Calculated properties

Calculations on α-sodium hexahydroaluminate with r²SCAN yield an average volume per atom of 11.2 Å³/atom. In the lab, it shows a volume of 11.48 Å³/atom (diffraction).